Computed values

TiTe in P63/mmc by r²SCAN+rVV10 => calculated electronic band gap 0.00 eV
trigonal Ba7AgGa5Se15 in P31c, #159 by r²SCAN+rVV10 => calculated electronic band gap 2.56 eV
monoclinic Ba2SiTe4 in P21/m, #11 by r²SCAN => calculated electronic band gap 1.50 eV
orthorhombic BeGeN2 in Pna21, #33, start: r²SCAN by GW (G0W0 from r²SCAN) => calculated electronic band gap 5.60 eV [measured: BeGeN2 (Pmc21): band gap 4.9 eV (powder, diffuse reflectance)]
wurtzite-stannite Cu2HgSiS4 by r²SCANh => calculated electronic band gap 1.45 eV
tetragonal CdCrO4 in I41/a, #88, start: r²SCAN by GW (G0W0 from r²SCAN) => calculated electronic band gap 2.94 eV
triclinic PdSi29N40 in P1, #1 by HSE => calculated electronic band gap 1.57 eV
orthorhombic CaPb3Te4 in Cmmm, #65 by r²SCAN+rVV10 => calculated electronic band gap 1.19 eV
MAX-phase Ta2GaC by r²SCAN+rVV10 => calculated electronic band gap 0.00 eV
trigonal K2BaO2 in P-3m1, #164 by r²SCAN => calculated electronic band gap 2.76 eV
MgAl2O4 spinel in Fd-3m, #227 by HSE => calculated electronic band gap 7.21 eV
tetragonal Hf2TiO6 in P42/mnm, #136 by DD-r²SCANH with spin-orbit coupling => calculated electronic band gap 4.85 eV
Mg8Hg3SnSe12 in P1, start: r²SCAN by GW (G0W0 from r²SCAN) => calculated electronic band gap 1.74 eV
tetragonal YPt2Al2 in P4/nmm, #129 by r²SCAN => calculated electronic band gap 0.00 eV
perovskite LaLuO3 by DD-r²SCANH with spin-orbit coupling => calculated electronic band gap 7.23 eV [measured: optical gap 5.6 eV (perovskite)]
orthorhombic Rb2Pt(CN)4 in Imma, #74 by evGW0 => calculated electronic band gap 4.75 eV